- A15 Mo3Ge (space group #223), Ta substitutional on Ge (Ta_{Ge}), 1 in 8: DFT-HSE06 DOS within ~0.4 eV of EF 0.428 states/eV per atom
- trigonal Sr3Bi2(11-20) surface (space group #164), 8.4 Å film: HSEsol computed electronic band gap 0.53 eV
- tetragonal Y5AuTe4(001) surface (space group #87), 12.1 Å film: PET-OMAD-S (machine-learned potential) surface formation energy 0.49 J m-2
- tetragonal Zr2Si (space group #140), Sb substitutional on Si (Sb_{Si}), 1 in 8: DFT-PBEsol substitutional energy 0.63 eV
- tetragonal Sc3Au2Cu (space group #123): DFT-r2SCAN computed electronic band gap 0.00 eV
- kesterite-type Cu2ZnGeTe4, In substitutional on Cu (In_{Cu}) (site 1 of 2), 1 in 10: revM06 (remark: doubtful) computed maximum gap around the Fermi energy 1.193 eV, computed gap between the highest occupied and lowest unoccupied levels 1.193 eV
- trigonal ordered Ga0.25Al0.75As (space group #156), neutral Al-on-As antisite defect (Al_{As}) (site 4 of 4), 32-atom cell: RS-DDH computed gap between the highest occupied and lowest unoccupied levels 0.000 eV
- rhombohedral Sc2SbBi (space group #166), neutral Sc vacancy (V_{Sc}), 28-atom cell: DFT-PBEsol DOS within ~0.4 eV of EF 0.350 states/eV per atom
- orthorhombic FeVO4 (space group #74): mTASK maximum local spin moment 4.232 μ_B [measured: FeVO4 (P-1): ordered moment = 4.51 μB (for Fe, the largest of three sites, along the ellipse's major axis, at 2 K, by neutron diffraction)]
- CsMgBr3 (space group P63/mmc), (10-10) surface, 6.5 Å film: DFT-r2SCAN computed lowest direct bandgap 5.106 eV
- hexagonal Ta3Te4(0001) surface (space group #176), 5.3 Å film: DFT-r2SCAN E_vac − EF 4.47 eV
- tetragonal ordered Hf0.5Zr0.5O2 (space group #109): DFT-r2SCAN computed maximum gap around the Fermi energy 4.822 eV, computed gap between the highest occupied and lowest unoccupied levels 4.822 eV
- hexagonal BaPt2In (space group #194): MACE-MPA-0 (machine-learned potential) bulk elastic modulus 61 GPa
- triclinic Hf3Ta2NbC6 (space group #2): MS-B86bl DOS within ~0.4 eV of EF 0.270 states/eV per atom
- triclinic Ta3W2Mo2 (space group #2): DFT-r2SCAN mean atomic volume 16.6 Å3/atom
- trigonal LiCeCu2P2(11-20) surface (space group #164), 4.0 Å film: PBEsol+SOC DOS within ~0.2 eV of EF 1.512 states/eV per atom, maximum local spin moment 0.777 μ_B, maximum absolute site-resolved orbital moment m_orb 0.581 μ_B